Calculated properties

Bi2Ti3O9 in P21 by r2SCANh -> theoretical minimum vertical gap between the valence and conduction bands 3.30 eV, theoretical band-gap energy (incl. SOC) 3.23 eV, mass density 6.86 g cm⁻³, energy relative to the most stable decomposition products 42 meV/atom
trigonal NaAsTeO6 in P321 by r2SCAN+rVV10 -> volume 10.9 A^3/atom
K2InGaSn4 in Cc, temperature: 900, bands: hse06, carriers: electrons, doping: 19 by strained cells' stresses (r2SCAN+rVV10) -> longitudinal modulus used as AMSET input 76 GPa
monoclinic barium diselenide in C2/c, temperature: 600, bands: hse06, doping: 19 by Boltzmann transport at a constant relaxation time (r2SCAN's bands fitted to HSE06's, with spin-orbit coupling) -> p-type Seebeck coefficient S (10¹⁹ cm⁻³, 600 K, CRTA) 517 μV/K, hole conductivity effective mass at 600 K and a carrier concentration of 10¹⁹ cm⁻³ 1.61 m₀, complexity factor at 600 K under 10¹⁹ cm⁻³ hole doping 2.3, p-type PF_max (600 K, τ = 10 fs) 28.0 μW/(cm K²), p-type PF_max (best axis, 600 K, τ = 10 fs) 52.4 μW/(cm K²), ratio of the maximum p-type power factor along the best axis to the worst-axis power factor at the same carrier concentration and 600 K 12.2
tetragonal Al8Si15As9 in P-4m2 by DFT (r2SCAN) -> energy relative to the most stable decomposition products 40 meV/atom, DOS at the Fermi level 0.12 per eV per atom
tetragonal hafnium tin oxide (HfSn2O6) in P4_2/mnm, temperature: 300 by Boltzmann equation in PET-MAD, on a structure that the potential relaxed and DFT didn't -> wave-like tunneling fraction of κL at 300 K from the Boltzmann transport equation with a machine learning potential 1.48 %, fraction of the scattering of heat-carrying phonons arising from four-phonon (4ph) processes at 300 K in a Boltzmann transport calculation with a machine learning interatomic potential (MLIP) 3.5 %, MLIP-BTE mean free path Λ50 at 50% thermal conductivity accumulation at 300 K 84.9 nm, a-axis lattice thermal conductivity at 300 K (BTE, machine-learned potential) 24.68 W m-1 K-1, BTE-calculated LTC along the b axis at 300 K using a machine-learning force field (MLFF) 24.68 W m-1 K-1, c-axis κ_lat at 300 K from Boltzmann transport with a machine-learned force field 26.90 W m-1 K-1
orthorhombic MgMnV(BO3)2 in Pnn2 by DFT (r2SCAN) -> net magnetic moment μ 0.18 Bohr magnetons per atom
cubic lanthanum dihydride by DFT (r2SCAN) -> frequency of the lowest Γ-point optical mode 809 cm⁻¹, highest zone-centre vibrational wavenumber excluding the longitudinal-optical (LO) shift 963 cm⁻¹
Co3InSnS2 in R-3m, (01-12) surface, no spin by DFT (r2SCAN) (remark: may be polar) -> E_surf 1.16 J m⁻²
orthorhombic iron antimonide (Fe3Sb) in Pmmn by DFT (r2SCAN) -> mass density 7.08 g cm⁻³, energy relative to the most stable decomposition products 114 meV/atom, cohesive energy of the solid 4.02 eV/atom, DOS at the Fermi level 0.51 per eV per atom
rhombohedral MnBe6C2N2 in R-3m by DFT (r2SCAN) -> B0 202 GPa
monoclinic PtGeIr2S4 in Cc by DFT (r2SCAN) -> formation energy from the elements -0.48 eV/atom
orthorhombic In4Te2S in Pnnm by hybrid DFT (HSE06) -> theoretical energy gap 0.17 eV
monoclinic Ge2SiN4 in P2_1/m by DFT (r2SCAN) -> mass density 4.65 g cm⁻³, energy relative to the most stable decomposition products 9 meV/atom, cohesive energy of the solid 5.01 eV/atom
monoclinic cesium tantalum antimonide (Cs3TaSb8) in C2, (10-1) facet by r2SCAN+rVV10 -> E_surf 0.18 J m⁻²
monoclinic LuBiGa2Mo2O12 in Pc by r2SCAN+U -> volume 11.6 A^3/atom
Sr3CaAl2Ir2SbAsO6 in P4mm by DFT (r2SCAN) -> net magnetic moment μ 0.00 Bohr magnetons per atom
Cu3Mg2SbO6 in R-3c by DFT (r2SCAN) -> formation energy from the elements -1.70 eV/atom
triclinic bismuth mercury tantalum fluoride (Bi2Hg3TaF12) in P-1 by r2SCAN+rVV10 -> mass density 7.54 g cm⁻³, energy relative to the most stable decomposition products 88 meV/atom, cohesive energy of the solid 3.91 eV/atom, DOS at the Fermi level 0.03 per eV per atom
orthorhombic strontium bismuth oxide (Sr2Bi2O5) in Pnma by DFT (r2SCAN) -> volume 19.0 A^3/atom
monoclinic actinium tantalum oxide (AcTaO4) in P2_1/c, temperature: 600 by DFT (r2SCAN) -> c-axis κ_lat at 600 K from first-principles Boltzmann transport (r²SCAN) 1.08 W m-1 K-1
tetragonal manganese arsenide (Mn3As) in I-4, double counting: fixed, bands: r2scan, kelvin: 600 by r2SCAN+DMFT at 600 K with a fixed double counting, paramagnetic, with an assumed rate for phonons -> ρ_DMFT(600 K) 238 μΩ cm, paramagnetic DMFT Seebeck coefficient at 600 K -7 μV/K
Ta5Se8 in C2/m by r2SCAN+rVV10 -> volume 20.9 A^3/atom
tetragonal calcium metagermanate in I4_1/a by hybrid DFT (HSE06) -> theoretical minimum vertical gap between the valence and conduction bands 4.69 eV, theoretical band-gap energy (incl. SOC) 4.62 eV, mass density 4.39 g cm⁻³, energy relative to the most stable decomposition products 12 meV/atom [observed: density 4.44 g/cm³ (garnet)]
monoclinic Y3SbO3 in C2/c, temperature: 300 by Boltzmann equation in PET-MAD, on a structure that the potential relaxed and DFT didn't -> wave-like tunneling fraction of κL at 300 K from the Boltzmann transport equation with a machine learning potential 14.26 %, fraction of the scattering of heat-carrying phonons arising from four-phonon (4ph) processes at 300 K in a Boltzmann transport calculation with a machine learning interatomic potential (MLIP) 7.8 %, MLIP-BTE mean free path Λ50 at 50% thermal conductivity accumulation at 300 K 11.3 nm, a-axis lattice thermal conductivity at 300 K (BTE, machine-learned potential) 1.65 W m-1 K-1, BTE-calculated LTC along the b axis at 300 K using a machine-learning force field (MLFF) 3.54 W m-1 K-1, c-axis κ_lat at 300 K from Boltzmann transport with a machine-learned force field 4.31 W m-1 K-1
half-Heusler TaIrSn by r2SCAN+rVV10 -> theoretical energy gap 1.17 eV [observed: optical gap 2.4 eV (diffuse reflectance)]
monoclinic barium platinum lead germanide (Ba2Pt2PbGe) in P2_1 by DFT (r2SCAN) -> B0 59 GPa
orthorhombic calcium ferrate(IV) by DFT (r2SCAN) -> B0 162 GPa
Rb6BaBi7O21 in R-3 by DFT (r2SCAN) -> net magnetic moment μ 0.00 Bohr magnetons per atom
triclinic K6(XeO6)(O2) in P-1 by hybrid DFT (HSE06) -> theoretical energy gap 2.33 eV
ZnMnO2 in Pmn21 by DFT (r2SCAN) -> mass density 5.10 g cm⁻³, energy relative to the most stable decomposition products 21 meV/atom, cohesive energy of the solid 4.35 eV/atom
monoclinic C7H10BN3 in Cc by r2SCAN+D4 -> volume 9.7 A^3/atom